Computed values

Task: estimate the hybrid DFT (HSE06) result for trigonal Al2GaInSb4 (space group P3m1) (biaxially strained by -3% in the (0001) plane).
Answer: calculated smallest direct gap 0.732 eV

Q: What does HSE06@PBE give for PbMgO2 (space group P4mm)?
A: The calculated smallest direct gap is 3.298 eV.

Task: estimate the GFN1-xTB (tight binding) result for h-BN (space group P63/mmc) (+1.6% uniaxial strain along [1-100]).
Answer: calculated smallest direct gap 3.302 eV
Experiment gives BN (hexagonal (layered), P63/mmc) a smallest direct gap of 6.42 eV (film, 300 K, photocurrent excitation spectroscopy).

Q: What does DFT (LDA) give for hexagonal AlBiLa2O6 (space group P-6m2)?
A: The calculated smallest direct gap is 2.762 eV.

Task: estimate the DFT (PBE) result for trigonal AlGa2P2As (space group P3m1).
Answer: calculated smallest direct gap 1.260 eV

Task: estimate the PBE0 result for Pt3SSe5 (space group P3m1) (on the lattice of Sn3SSe5).
Answer: calculated smallest direct gap 1.880 eV

Q: What does HSE06@PBE give for AlNbO4 (space group Imm2)?
A: The calculated smallest direct gap is 5.713 eV.

Q: What does DFT (PBEsol) give for GaAl3O6 (space group R3) (-0.75% biaxial strain in the (0001) plane)?
A: The calculated smallest direct gap is 5.335 eV.
As measured, GaAl3O6 (alloy, R-3c) has a band gap of 7.88 eV (film, XPS energy-loss onset).

Q: What does mBJ give for β-magnesium arsenide (space group P-3m1)?
A: The calculated smallest direct gap is 1.830 eV.
In experiments on Mg3As2 (cubic, Ia-3), the band gap is 2.6 eV.

Q: What does PBE0@PBE give for tetragonal ordered Ge2.5Si0.5N4 (space group I-4)?
A: The calculated smallest direct gap is 4.363 eV.

Q: What does HSE06@PBE give for β-lithium arsenate?
A: The calculated smallest direct gap is 6.179 eV.

Task: estimate the HSE06@PBE result for GaAl2As3 (space group I-4m2) (+2% biaxial strain in the (001) plane).
Answer: calculated smallest direct gap 1.478 eV

Task: estimate the DFT (PBEsol) result for ZrGeO4 (space group P-4m2) (on the lattice of ZrTiO4).
Answer: calculated smallest direct gap 0.686 eV

Task: estimate the hybrid DFT (HSE06) result for cubic ordered Sn0.5Si0.5O2 (space group F-43m).
Answer: calculated smallest direct gap 4.628 eV

Task: estimate the PBE0@PBE result for Li7BiO6 (space group R3) (on the lattice of Li7NbO6).
Answer: calculated smallest direct gap 4.961 eV

Task: estimate the GW (G₀W₀@PBEsol) result for rhombohedral H2HfTeO6 (space group R-3).
Answer: calculated smallest direct gap 4.257 eV